Calculated properties

| Compound | Space group | Case | Theory | Volume [Å³/atom] | observed |
|---|---|---|---|---|---|
| CsTlCl3 (cesium thallium trichloride) | Fm-3m, cubic | -1% uniaxial strain along [110] | DFT-PBEsol | 33.5 | - |
| ordered GaSb0.2As0.8 | R3m, rhombohedral | - | PET-OMat-S (machine-learned potential) | 25.0 | - |
| Ru2B3 | P63/mmc, hexagonal | - | DFT-r2SCAN | 9.4 | volume 9.36 Å³/atom (diffraction) |
| SnSSe | P-3m1, trigonal | - | DFT (LDA) | 23.0 | - |
| CdZn3S3Se | P3m1 | - | vdW-DF | 24.2 | - |
| VReS2Te2 | P-6m2, hexagonal | +1.5% biaxial strain in the (0001) plane | rev-vdW-DF2 | 20.6 | - |
| rocksalt lanthanum monoantimonide | Fm-3m, cubic | - | PET-OMat-S (machine-learned potential) | 35.1 | volume 33.93 Å³/atom (diffraction) |
| PdSe2 | Pa-3 | -2% uniaxial strain along [111] | DFT-PBEsol | 19.3 | unstrained PdSe2 (Pbca): volume 21.20 Å³/atom (diffraction) |
| NbSiC2 | P3m1, trigonal | - | DFT-r2SCAN | 12.3 | - |
| Ta2Mo2GeSi7 | Imm2 | - | DFT-PBE | 14.4 | - |
| Ta2NbCo9 | P4/mmm, tetragonal | at 10 GPa | MACE-MPA-0 (machine-learned potential) | 11.7 | - |
| CdHgZnSe3 | P3m1, trigonal | - | PBEsol+D3(BJ) | 25.6 | - |
| D019 Fe3Sn | P63/mmc, hexagonal | -0.5% biaxial strain in the (0001) plane | DFT-PBE | 13.8 | unstrained Fe3Sn (P63/mmc): volume 13.98 Å³/atom (diffraction) |
| NiCrO4 (nickel(II) chromate) | Cmcm, orthorhombic | - | DFT-PBEsol | 11.1 | volume 11.57 Å³/atom (diffraction) |
| NaAs | P212121, orthorhombic | at 4 GPa | PET-OMat-S (machine-learned potential) | 21.9 | - |
| A15 Nb3Pb | - | - | DFT-PBEsol | 18.6 | volume 18.30 Å³/atom (diffraction) |
| VW3 | Cmmm, orthorhombic | +1% biaxial strain in the (001) plane | PET-MAD-S 1.6 (machine-learned potential) | 15.6 | - |
| SrGa2 (strontium digallide) | P6/mmm, hexagonal | - | PET-OMAD-S (machine-learned potential) | 25.0 | - |
| hcp rhenium | P63/mmc, hexagonal | -0.75% biaxial strain in the (0001) plane | DFT-PBEsol | 14.4 | unstrained Re (P63/mmc): volume 14.71 Å³/atom (diffraction) |
| Pt2SSe2Te | P3m1 | - | DFT (LDA) | 20.1 | - |
| ordered AlP0.25As0.5Sb0.25 | Pmm2, orthorhombic | +1% uniaxial strain along [001] | DFT-PBEsol | 23.8 | - |
| ordered Na0.5Li0.5NbSe3 | R32, rhombohedral | at 6 GPa | DFT-PBE | 21.7 | - |
| Ba2SrHfTi2O9 | Cmmm | -1% biaxial strain in the (001) plane | MACE-MPA-0 (machine-learned potential) | 13.3 | - |
| InBN2 | Cm, monoclinic | - | DFT-PBEsol | 11.3 | - |
| Hf2Si4C3Ge3 | P3m1, trigonal | - | PET-OMAD-S (machine-learned potential) | 17.2 | - |
| ZnTe (zinc telluride) | P63mc, hexagonal | - | Stillinger-Weber (force field) | 28.4 | ZnTe (F-43m): volume 28.22 Å³/atom (diffraction) |
| ordered Mo0.25W0.75S2 | Imm2, orthorhombic | +1.6% biaxial strain in the (001) plane | GFN1-xTB (tight binding) | 17.6 | - |
| Cs2KScI6 | Fm-3m, cubic | - | DFT-PBEsol | 45.7 | - |
| inverse perovskite Sr3SnO | - | - | PBE+D2 | 26.0 | - |
| S (sulphur) | P3121, trigonal | - | DFT-PBEsol | 24.9 | S (Fddd): volume 25.52 Å³/atom (diffraction) |
| YAlO3 (yttrium monoaluminate) | R-3c, rhombohedral | +1.5% biaxial strain in the (0001) plane | SevenNet-0+D3(BJ) (machine-learned potential) | 10.4 | unstrained YAlO3 (P63/mmc): volume 12.34 Å³/atom (diffraction) |
| Ga2AlP3 | Cm | - | GFN1-xTB (tight binding) | 22.1 | - |